Calculated properties

cubic BaTiO3 (Pm-3m), -4.5% biaxial strain in the (001) plane, other dimensions held by MACE-MPA-0 (machine-learned potential) → lowest optical phonon at the zone centre (negative if imaginary) -171.0 cm⁻¹
TiMoC2 (R-3m, no. 166), +1.2% uniaxial strain along [0001] by DFT-r2SCAN → lattice constant a 3.047 Å, lattice constant c 15.33 Å, density 6.783 g/cm³, mean distance to the nearest neighbour 2.169 Å, shortest distance from C to its first shell of neighbours 2.164 Å, longest distance from C to its first shell of neighbours 2.184 Å
ScInAl2N4 (P3m1, no. 156) by rSCAN → hole mass (harmonic mean over directions) 0.778 m_e
Na4MnN2S (P4/mmm, no. 123) by DFT-r2SCAN → density 2.853 g/cm³, mean distance to the nearest neighbour 2.266 Å, lattice constant a 3.711 Å, lattice constant c 8.747 Å, mean distance from the Mn site to its 4 nearest neighbours 1.856 Å
Sr3ZrHfTiO9 (Amm2), at 12 GPa by DFT (LDA) → calculated band gap 2.7 eV
ZrPtAl2 (Pmma) by DFT-PBEsol → density 8.604 g/cm³, mean distance to the nearest neighbour 2.789 Å, lattice constant a 5.700 Å, lattice constant b 4.025 Å, lattice constant c 5.724 Å, mean distance from the Zr site to its 12 nearest neighbours 2.856 Å
YSc5N6 (Pmmm, no. 47) by DFT-PBEsol → energy of formation -2.0 eV/atom
rutile TiO2 (P42/mnm) by DFT-PBE (remark: doubtful: it includes the strain energy of another functional's geometry) → energy of formation -3.0 eV/atom; vs experiment: formation enthalpy = -944 kJ/mol (rutile, 298 K)
K2BaMgP2O8 (P-3m1, no. 164), -0.5% biaxial strain in the (0001) plane by DFT-r2SCAN → energy relative to the unstrained cell 0.655 meV/atom, mean in-plane stress, positive in tension -1.193 GPa
NaNbO3 (P4mm) by DFT-PBE (remark: doubtful: it includes the strain energy of another functional's geometry) → energy relative to the Pm-3m structure -9.05 meV/atom
In4Ga2P3As3 (Cm, no. 8), -2% uniaxial strain along [001] by DFT-r2SCAN → lattice constant a 13.77 Å, lattice constant b 4.160 Å, lattice constant c 11.51 Å, density 5.086 g/cm³, mean distance to the nearest neighbour 2.456 Å, shortest distance from P to its first shell of neighbours 2.359 Å
K (Fm-3m) by DFT (LDA) → volume 62 Å³/atom; vs experiment: K (Im-3m): volume = 72.23 Å³/atom (78 K, diffraction)